{"compound": "rhombohedral BaTiO3", "system": "-0.8% (10-10) biaxial strain", "method": "rigid-ion Morse (force field)", "remark": "doubtful", "E_strained − E_unstrained [meV per atom]": 1.699, "avg. in-plane stress (+ = tension) [GPa]": -2.679}
{"compound": "InGaAlN3", "space_group": "P3m1, No. 156", "method": "DFT-HSE06", "calculated electronic band gap [eV]": 1.85}
{"compound": "AuZn2", "space_group": "I4/mmm, No. 139", "system": "+0.75% axial strain in the [110] direction", "method": "PET-MAD-S 1.6 (machine-learned potential)", "lowest zone-center optical phonon frequency (negative if imaginary) [cm⁻¹]": 101.7}
{"compound": "B20 CoSi", "space_group": "P2_13, No. 198", "system": "-1% (001) biaxial strain", "method": "DFT-PBEsol", "remark": "without LO-TO splitting", "highest phonon wavenumber at q = 0 (without LO–TO splitting) [cm⁻¹]": 453, "observed": "unstrained CoSi (P213): highest zone-centre phonon 420 cm⁻¹ (single crystal, infrared reflectivity)"}
{"compound": "CoAl", "space_group": "P2_13, No. 198", "method": "MACE-MPA-0 (machine-learned potential)", "mean atomic volume [Å3/atom]": 12.1}
{"compound": "La10MnGa3", "space_group": "P6_3/mmc, No. 194", "method": "DFT-PBE", "magnetization M [μ_B/atom]": 0.12}
{"compound": "KSrLaWO6", "space_group": "F-43m, No. 216", "method": "PET-OMat-S (machine-learned potential)", "mean atomic volume [Å3/atom]": 16.0}
{"compound": "cubic LaTiO3", "space_group": "Pm-3m, No. 221", "system": "+1.2% (001) biaxial strain", "method": "optB88-vdW", "density of states within about 0.2 eV of the Fermi energy [states/eV per atom]": 0.442, "E_strained − E_unstrained [meV per atom]": 3.202, "avg. in-plane stress (+ = tension) [GPa]": 3.848}
{"compound": "AlCu", "space_group": "Pm-3m, No. 221", "method": "PBE+D3(BJ)", "remark": "doubtful: it includes the strain energy of another functional's geometry", "formation energy per atom [eV atom⁻¹]": -0.15, "observed": "AlCu (C2/m): formation enthalpy -0.212 eV/atom (298 K)"}
{"compound": "GeScSbTe4", "space_group": "R3m, No. 160", "method": "rVV10", "crystallographic density Dx [g/cm^3]": 5.697, "average nearest-neighbour interatomic distance [angstrom]": 2.967, "lattice parameter a [angstrom]": 4.265, "lattice parameter c [angstrom]": 41.61, "mean distance between the scandium site and the 6 closest atoms [angstrom]": 2.999}
{"compound": "CuAlI3Br", "space_group": "Cm", "system": "at 1 GPa", "method": "DFT (LDA)", "hole effective mass (harmonic mean over directions) [mₑ]": 0.739}
{"compound": "MgZnO2", "space_group": "P3m1", "system": "+1.5% biaxial strain in the (0001) plane", "method": "rigid-ion Morse (force field)", "E_strained − E_unstrained [meV per atom]": 2.171, "avg. in-plane stress (+ = tension) [GPa]": 1.795}
{"compound": "CaSnO3", "space_group": "Pm-3m, No. 221", "system": "in the unit cell of CaTiO3", "method": "DFT (LDA)", "electron effective mass [mₑ]": 0.29}
{"compound": "W3MoS8", "space_group": "Imm2", "system": "-1% biaxial strain in the (010) plane", "method": "PBE+D3(BJ)", "lattice parameter a [angstrom]": 3.122, "unit cell dimension b [angstrom]": 24.33, "lattice parameter c [angstrom]": 5.408, "crystallographic density Dx [g/cm^3]": 7.307, "average nearest-neighbour interatomic distance [angstrom]": 2.399, "distance from molybdenum to the closest atom in its first coordination shell [angstrom]": 2.395}
{"compound": "CdZn3S4", "space_group": "P3m1, No. 156", "system": "[1-100] axis strained by +2.4%, remaining dimensions unchanged", "method": "DFT-PBE", "electron effective mass [mₑ]": 0.16}
{"compound": "wurtzite HgTe", "method": "PET-MAD-S 1.6 (machine-learned potential)", "remark": "without LO-TO splitting", "highest phonon wavenumber at q = 0 (without LO–TO splitting) [cm⁻¹]": 140, "observed": "HgTe (zinc blende, F-43m): highest zone-centre phonon 116 cm⁻¹ (film, 1.5 K, resonant Raman scattering)"}